formula & space group & system & method & remark & result & observed \\
\hline
thallium silver selenide TlAg3Se2 & C2/m, monoclinic & - & HSE06@PBE & - & calculated min. direct gap 1.169 eV & - \\
Ta2O5 & Cmmm & +1.5% biaxial strain in the (001) plane & PET-MAD-S 1.6 (machine-learned potential) & - & atomic volume 14 Å³ per atom & unstrained Ta2O5 (Pmmm): volume 12.73 Å³/atom (diffraction) \\
STe5Zn6 & Cm, monoclinic & (010) in-plane biaxial strain of +2% & GGA-PBE & - & lattice parameter along the a axis 16.17 angstrom; b lattice parameter 4.218 angstrom; unit-cell parameter c 10.38 angstrom; density 5.181 g/cc; mean nearest-neighbour distance 2.587 angstrom; shortest Te–neighbor distance in the first coordination shell 2.645 angstrom & - \\
intermetallic SrPd5 & P6/mmm, hexagonal & - & DFT-LDA & - & atomic volume 18 Å³ per atom & volume 18.37 Å³/atom (diffraction) \\
indium gold gallium phosphide In2AuGaP4 & Pmm2, orthorhombic & (100) in-plane biaxial strain of +1.2% & GGA-PBEsol & - & average DOS within approximately ±0.2 eV of the Fermi level 0.375 states/eV per atom; E(ε) − E(0) 2.747 meV/atom; average of the two in-plane principal stresses (tension taken as positive) 1.610 GPa & - \\
titanium selenide TiSe2 & - & 2D sheet, in the SnSe2 lattice & AM05 & - & calculated E_g 0.3 eV & - \\
cubic Laves phase Pt2Y & - & - & PET-OMat-S (machine-learned potential) & - & longitudinal acoustic velocity (polycrystalline average) 4.175 km/s; polycrystalline transverse sound velocity 2.183 km/s; θ_D from the mean sound velocity 272.9 K & - \\
ordered Hf0.6Zr0.4C & C2/m, monoclinic & +0.8% strain applied along the [001] axis & PET-OMat-S (machine-learned potential) & - & atomic volume 13 Å³ per atom & - \\
ordered Ta0.5Nb0.5C & Cm, monoclinic & -4.5% strain along [100], no Poisson relaxation & PET-MAD-S 1.6 (machine-learned potential) & - & E(ε) − E(0) 27.63 meV/atom; longitudinal stress in uniaxial tension (+) or compression (−) -18.81 GPa & - \\
ordered MgSe0.75Te0.25 & Cm, monoclinic & (001) in-plane biaxial strain of -1.5% & PET-MAD-S 1.6 (machine-learned potential) & - & atomic volume 28 Å³ per atom & - \\
ClHLi2O & Pnma, orthorhombic & (001) in-plane biaxial strain of -1.2% & GGA-PBEsol & doubtful & harmonic mean of the directional hole effective masses 3.910 m_e & - \\
TaNbWC3 & P3m1 & - & PET-OMAD-S (machine-learned potential) & - & formation enthalpy -0.4 eV/atom & - \\
magnesium mercury telluride MgHg2Te3 & I-4m2, tetragonal & -0.8% strain applied along the [110] axis & r²SCAN & - & atomic volume 35 Å³ per atom & - \\
rhenium sodium chloride ReNa2Cl6 & R-3, rhombohedral & in the ReAg2Cl6 lattice & rVV10 & - & mean nearest-neighbour distance 2.462 angstrom; average distance from the Na site to its 3 nearest neighbors 2.722 angstrom & - \\
LaO6Ru2Sb & R3, rhombohedral & - & MACE-MPA-0 (machine-learned potential) & without LO-TO splitting & maximum zone-center phonon frequency (no LO-TO splitting) 489 cm^-1 & - \\
Ga2GeSe4 & - & 2D sheet & GGA-PBEsol & doubtful & WF 5.2 eV & - \\
ordered Sr0.5Ca0.5O & R-3m, rhombohedral & - & GGA-PBE & - & lowest zone-centre optic mode frequency (negative when imaginary) 133.3 cm^-1 & - \\
Mg2S3SeZn2 & P3m1, trigonal & - & GGA-PBE & - & calculated E_g 1.8 eV & - \\
potassium lanthanum telluride KLaTe2 & R-3m, rhombohedral & -2% strain applied along the [1-100] axis & GGA-PBEsol & - & lowest zone-centre optic mode frequency (negative when imaginary) 88.34 cm^-1; direction-averaged optical dielectric constant 6.587; static refractive index n(0) averaged over directions 2.567 & - \\
CdLu2S4 thiospinel & - & (001) in-plane biaxial strain of -1.6% & GGA-PBE & - & calculated min. direct gap 1.095 eV & unstrained CdLu2S4 (Fd-3m): band gap 2.5 eV (powder, 300 K, optical) \\
molybdenum telluride Mo4Te3 & R-3m, rhombohedral & - & WC & - & calculated E_g 0.0 eV & - \\
As2NbPTa2 & Pm, monoclinic & - & r²SCAN & doubtful: it includes the strain energy of another functional's geometry & formation enthalpy -0.3 eV/atom & - \\
ordered HgSe0.5S0.5 & P-4m2, tetragonal & - & Stillinger-Weber (force field) & - & bulk elastic modulus 59 GPa & - \\
hexagonal Cl3CsMg & P6_3/mmc, hexagonal & -3.6% equibiaxial strain in (0001), other strain components zero & GGA-PBE & - & mean nearest-neighbour distance 2.725 angstrom; shortest Cs–neighbor distance in the first coordination shell 3.591 angstrom; maximum first-shell Cs–neighbour separation r_max 3.816 angstrom & - \\